PtSe2 (platinum diselenide), 2D form | PET-OMAD-S (machine-learned potential) | minimum optical phonon frequency ω_min at the Γ point (imaginary modes negative): 177.8 cm^-1
cubic strontium nickel tungstate (space group Fm-3m, #225), -2.4% biaxial strain in (111), no Poisson relaxation | PBEsol | maximum site-projected spin moment: 1.594 Bohr magnetons | strain energy: 18.08 meV/atom | direction-averaged in-plane stress σip (positive for tension): -10.15 GPa [measured: Sr2NiWO6 (I4/m): ordered moment 1.9 μB (for Ni, give or take 0.2, at 1.5 K, by neutron diffraction, on a powder)]
Mo2SeS3, 2D form, uniaxially strained by +2.4% along a shortest lattice vector, transverse dimensions unchanged | GFN1-xTB (tight binding) | harmonic mean of the directional hole effective masses: 1.204 m0 | strain energy: 4.434 meV/atom | in-plane uniaxial stress (+ tensile, − compressive): 1.828 N/m
beta-germanium nitride (space group P63/m, #176) | PW91 | calculated VBM–CBM gap: 1.98 eV
W3NbGeSi7 (space group Cm) | PET-OMat-S (machine-learned potential) (remark: without LO-TO splitting) | highest Γ-point phonon frequency: 413 cm^-1
TaLa3O7 (space group Cmmm, #65), ε_biax = +0.5% in the (001) plane | PBE (remark: doubtful) | CBM effective mass: 0.87 m0
MoLiPO5 (space group Pnma, #62), ε_biax = +0.5% in the (100) plane | LDA | atomic volume: 10.8 Å^3/atom
Al2LiNaO4 (space group C2/m, #12), under +3.6% shear between [001] and [010] | PBE | calculated minimum direct band gap: 5.590 eV
YNbO4 (yttrium niobate) (space group P21/c, #14), ε_biax = -1.5% in the (100) plane | LDA (remark: doubtful) | harmonic mean of the directional hole effective masses: 3.613 m0
Sc2PCl3 (space group P4/mmm) | MACE-MPA-0 (machine-learned potential) | C44: 17.00 GPa | VRH Poisson's ratio: 0.251 | polycrystalline P-wave velocity: 6.028 km/s | isotropic aggregate VS: 3.477 km/s | θD from the mean sound velocity: 402.5 K
WZrSnS6 (space group P3m1, #156) | PET-OMat-S (machine-learned potential) (remark: doubtful: it includes the strain energy of another functional's geometry) | formation energy from the elements: -0.73 eV per atom
W5Mo (space group Cmmm, #65) | PBE | atomic volume: 16.1 Å^3/atom
NbTaLiKO6 (space group R3, #146) | PBE | atomic volume: 12.9 Å^3/atom
SnMgGe2O4 (space group I4mm, #107), at a pressure of 0.5 GPa | rev-vdW-DF2 | atomic volume: 15.3 Å^3/atom
Pb2Cd3Pt3 (space group Pmm2, #25) | PBE | atomic volume: 21.5 Å^3/atom
rock-salt AgCl (space group Fm-3m), +1.5% shear strain between [001] and [110] | GFN1-xTB (tight binding) | strain energy: 0.033 meV/atom | shear stress: 0.043 GPa
VN (vanadium nitride) (space group P63/mmc, #194) | PBEsol | DOS near EF (about ±0.4 eV): 0.454 states/eV per atom
GeTe (space group P63mc) | r2SCAN (remark: doubtful: it includes the strain energy of another functional's geometry) | formation energy from the elements: 0.14 eV per atom [measured: GeTe (R3m): formation enthalpy -49.5 kJ/mol, or -0.2565 eV/atom (powder, 298 K)]
TiTaPb2O6 (space group Fm-3m, #225) | PBEsol | calculated density: 9.691 g/cm^3 | mean nearest-neighbour (NN) spacing: 2.154 angstrom | a-axis lattice constant: 7.972 angstrom | average of the 12 shortest interatomic distances from the Pb site: 2.819 angstrom
AlBNAs (space group P-6m2, #187) | PET-MAD-S 1.6+D3(BJ) (machine-learned potential) | atomic volume: 17.1 Å^3/atom
NiCoFe2 (space group P4/mmm, #123) | PBEsol | magnetic moment: 1.79 μB/atom
GeSi2C2 (space group R3m) | PBE (remark: doubtful: it includes the strain energy of another functional's geometry) | formation energy from the elements: 0.08 eV per atom
RuZrPb2O6 (space group Fm-3m, #225) | HSE06 | maximum site-projected spin moment: 1.163 Bohr magnetons
Ga2SnLi2As (space group P3m1, #156) | PBEsol | calculated density: 5.045 g/cm^3 | mean nearest-neighbour (NN) spacing: 2.714 angstrom | a-axis lattice constant: 4.508 angstrom | cell length c: 6.489 angstrom | average of the 10 shortest interatomic distances from the Sn site: 2.959 angstrom